Computed values

Calculations on an Al(Si) center (site 3 of 8) in 24R-silicon carbide (12.5% Al doping) with GGA-PBEsol yield a unit-cell parameter a of 3.085 angstrom, a unit-cell parameter c of 61.51 angstrom, a mean distance between the dopant and its 4 nearest neighbours of 1.994 angstrom and a relative change in mean atomic volume of 2.009 %.

With GGA-PBEsol, we obtain for LiMgPt4 (P-6) a unit-cell parameter a of 4.733 angstrom and a unit-cell parameter c of 4.519 angstrom.

With r²SCAN, we obtain for Zr2TiN3 (P2/m) a unit-cell parameter a of 5.502 angstrom, a length of lattice vector b of 3.172 angstrom and a unit-cell parameter c of 7.779 angstrom.

With r²SCAN, we obtain for ordered AlAs0.5Sb0.5 (P3m1) a unit-cell parameter a of 4.179 angstrom and a unit-cell parameter c of 20.70 angstrom.

With GGA-PBE, we obtain for a Sb(Te) center in K2MnTe2 (Ibam) (12.5% Sb doping) a unit-cell parameter a of 7.442 angstrom, a length of lattice vector b of 14.35 angstrom, a unit-cell parameter c of 6.982 angstrom, a mean distance between the dopant and its 2 nearest neighbours of 2.667 angstrom and a relative change in mean atomic volume of -0.282 %.

Calculations on ordered In0.4Ga0.6Sb (Imm2) with r²SCAN yield a unit-cell parameter a of 4.458 angstrom, a length of lattice vector b of 22.33 angstrom and a unit-cell parameter c of 6.290 angstrom.

With GGA-PBE, we obtain for TaSiC2 (R3m) a unit-cell parameter a of 3.212 angstrom and a unit-cell parameter c of 16.70 angstrom.

With GGA-PBE, we obtain for Mn6TeSe5 (R32) a unit-cell parameter a of 6.644 angstrom and a unit-cell parameter c of 18.61 angstrom.

Calculations on Cl substituting for O (next to 3 Sn) in Sn3SiO8 (R-3) (1 in 16) with GGA-PBE yield a unit-cell parameter a of 7.345 angstrom, a unit-cell parameter c of 8.987 angstrom, a mean distance between the dopant and its 3 nearest neighbours of 2.461 angstrom and a relative change in mean atomic volume of 11.96 %.

Calculations on NaNO2 (Imm2) with r²SCAN yield a unit-cell parameter a of 3.457 angstrom, a length of lattice vector b of 5.383 angstrom and a unit-cell parameter c of 5.497 angstrom. When NaNO2 (Imm2) is measured, a = 3.518, b = 5.382, c = 5.535 Å (120 K, on the paper's own axes).

With GGA-PBEsol, we obtain for Te substituting for Sb in AgCuMn2Sb2 (P-4m2) (1 in 8) a unit-cell parameter a of 3.948 angstrom, a unit-cell parameter c of 6.821 angstrom, a mean distance between the dopant and its 9 nearest neighbours of 2.946 angstrom and a relative change in mean atomic volume of 0.610 %.

Calculations on In substituting for Cd in CdMgS2 (P3m1) (1 in 9) with GGA-PBEsol yield a unit-cell parameter a of 4.094 angstrom, a unit-cell parameter c of 6.593 angstrom, a mean distance between the dopant and its 4 nearest neighbours of 2.564 angstrom and a relative change in mean atomic volume of 1.091 %.